{"compound": "Zn₃Cd₂MgO₆", "space_group": "Cm, No. 8", "system": "at 15 GPa", "method": "HSE06@PBE", "theoretical Eg [eV]": 2.26}
{"compound": "Co₃Ir", "space_group": "Pmm2, No. 25", "method": "MACE-MPA-0 (machine-learned potential)", "cell volume per atom [Å³ per atom]": 12.0}
{"compound": "VTi₂TaSi₄", "space_group": "Pmm2, No. 25", "method": "GGA-PBEsol", "electronic DOS in a window of about ±0.2 eV centered on the Fermi energy [states/eV per atom]": 0.585}
{"compound": "Pd₃Pb₂As", "space_group": "R3̄m, No. 166", "method": "PET-MAD-S 1.6 (machine-learned potential)", "G_VRH [GPa]": 14.64, "VRH Young's modulus [GPa]": 41.91, "c11 [GPa]": 128.0, "c12 [GPa]": 83.28, "c13 [GPa]": 82.35, "c33 [GPa]": 181.2}
{"compound": "ordered Sn₀.₅Ge₀.₅Se₀.₅Te₀.₅", "space_group": "R3m, No. 160", "system": "+1.12% shear strain between [0001] and [1-100]", "method": "r²SCAN", "remark": "doubtful", "harmonic mean of the directional hole effective masses [mₑ]": 0.114}
{"compound": "Gd₂O₂Se", "space_group": "P3̄m1, No. 164", "system": "-3.6% uniaxial strain along [0001], other dimensions held", "method": "GGA-PBE", "electron effective mass m* [mₑ]": 1.63}
{"compound": "ordered ZnSe₀.₂₅Te₀.₇₅", "space_group": "P4mm, No. 99", "method": "rev-vdW-DF2", "electron effective mass m* [mₑ]": 0.26}
{"compound": "paraelectric LiNbO3", "space_group": "R-3c", "system": "at 10 GPa", "method": "HSE06@PBE", "theoretical min. direct gap [eV]": 4.659, "measured": "LiNbO3 (R3c) at ambient pressure: smallest direct gap 4.12 eV (optical absorption)"}
{"compound": "ordered W₀.₅Mo₀.₅SeTe", "space_group": "P6̄m2, No. 187", "method": "DFT-LDA", "electron effective mass m* [mₑ]": 0.65}
{"compound": "CoMnTe₂", "space_group": "Pmma, No. 51", "system": "-3% biaxial strain in the (001) plane", "method": "GGA-PBEsol", "longest Te–X distance (X = first-shell neighbor) [Å]": 2.678, "εzz (z normal to the (001) plane) [%]": 1.728}
{"compound": "HfSiC₂", "space_group": "P3m1, No. 156", "system": "-1.5% biaxial strain in the (11-20) plane", "method": "r²SCAN", "remark": "without LO-TO splitting", "ω_max(Γ) [cm^-1]": 894}
{"compound": "2H-GaSb", "system": "-1% uniaxial strain along [0001]", "method": "MACE-MPA-0+D3(BJ) (machine-learned potential)", "remark": "without LO-TO splitting", "ω_max(Γ) [cm^-1]": 217, "measured": "GaSb (F-43m): highest zone-centre phonon 226 cm⁻¹ (by Raman scattering, on a bulk sample)"}
{"compound": "In₂Si₂O₇", "space_group": "C2/m, No. 12", "system": "+1.2% uniaxial strain along [100]", "method": "GGA-PBEsol", "longest Si–X distance (X = first-shell neighbor) [Å]": 1.645, "average transverse strain [%]": -0.390}
{"compound": "ferberite (WFeO₄)", "space_group": "P2/c, No. 13", "system": "+1.6% uniaxial strain along [001]", "method": "GGA-PBE", "longest O–X distance (X = first-shell neighbor) [Å]": 2.131, "average transverse strain [%]": -0.477}
{"compound": "fluorite-type CrO2", "space_group": "Fm-3m", "method": "GGA-PBEsol", "enthalpy of formation [eV atom⁻¹]": -1.73, "measured": "CrO2 (P42/mnm): formation enthalpy -598 kJ/mol (298 K)"}
{"compound": "Li2MnV3O8", "space_group": "R-3m", "system": "at 2 GPa", "method": "AM05+U", "net magnetic moment μ [Bohr magnetons per atom]": 0.57}
{"compound": "Na2TaNbO6", "space_group": "R3", "method": "GGA-PBEsol", "remark": "without LO-TO splitting", "ω_max(Γ) [cm^-1]": 922}
{"compound": "CdBaF₄", "space_group": "R3̄m, No. 166", "method": "GGA-PBEsol", "cell volume per atom [Å³ per atom]": 16.2}
{"compound": "In₂O₃", "space_group": "Pnma, No. 62", "method": "DFT-LDA", "remark": "doubtful: it includes the strain energy of another functional's geometry", "ΔE (vs. Ia3̄ phase) [meV per atom]": 208.6}
{"compound": "CSi₅", "space_group": "I4̄m2, No. 119", "method": "GFN1-xTB (tight binding)", "cell volume per atom [Å³ per atom]": 17.9}
{"compound": "BiNbLi₂O₆", "space_group": "R3̄, No. 148", "method": "GGA-PBE", "harmonic mean of the directional hole effective masses [mₑ]": 2.252, "G_VRH [GPa]": 74.21, "VRH Young's modulus [GPa]": 184.2, "c11 [GPa]": 217.2, "c12 [GPa]": 53.06}
{"compound": "GeSi₅", "space_group": "Pmma, No. 51", "system": "at 4.5 GPa", "method": "GFN1-xTB (tight binding)", "wavenumber of the lowest-lying optical phonon at the Brillouin zone centre (negative if imaginary) [cm^-1]": 67.55}
{"compound": "Zn2Hg2Se3Te", "space_group": "Pm", "system": "+1.2% uniaxial strain along [100]", "method": "PBE+D3(BJ)", "theoretical Eg [eV]": 0.00}
{"compound": "GaSiN₂", "space_group": "P6₃/mmc, No. 194", "method": "GGA-PBEsol", "crystal density [g/cc]": 4.642, "avg. NN distance rNN [Å]": 1.774, "unit cell dimension a [Å]": 3.088, "unit-cell parameter c [Å]": 10.90, "average of the 2 shortest interatomic distances from the Si site [Å]": 1.676}
{"compound": "NiScSi", "space_group": "Pnma, No. 62", "method": "GGA-PBE", "unit cell dimension a [Å]": 6.421, "b-axis lattice constant [Å]": 4.010, "unit-cell parameter c [Å]": 6.949, "measured": "a = 6.392 Å (powder, Guinier X-ray diffraction, on the paper's own axes)"}
{"compound": "CrPdO₂", "space_group": "C2/m, No. 12", "method": "GGA-PBE", "cell volume per atom [Å³ per atom]": 11.4}
{"compound": "CoKCs₂O₃", "space_group": "P2₁/c, No. 14", "method": "r²SCAN", "largest atomic spin magnetic moment [Bohr magnetons]": 2.860}
{"compound": "SnNiLa₂O₆", "space_group": "P4/mmm, No. 123", "system": "at 6 GPa", "method": "GGA-PBEsol", "cell volume per atom [Å³ per atom]": 12.1}
{"compound": "In2Ga2P3As", "space_group": "R3m", "system": "+3% uniaxial strain along [0001], other dimensions held", "method": "GGA-PBEsol", "strain energy [meV per atom]": 8.878, "σ (uniaxial, tension positive) [GPa]": 4.026}
{"compound": "LaInS3", "space_group": "P3m1", "method": "HSE06@PBE", "theoretical min. direct gap [eV]": 2.247}
{"compound": "AuZnGa", "space_group": "F-43m", "method": "MACE-MPA-0 (machine-learned potential)", "G_VRH [GPa]": 7.35, "VRH Young's modulus [GPa]": 21.31, "c11 [GPa]": 73.74, "c12 [GPa]": 69.31, "c44 [GPa]": 15.43, "ν_VRH": 0.450}
{"compound": "ordered Sc₀.₇₅In₀.₂₅N", "space_group": "R3̄m, No. 166", "method": "GGA-PBE", "crystal density [g/cc]": 5.329, "avg. NN distance rNN [Å]": 2.270}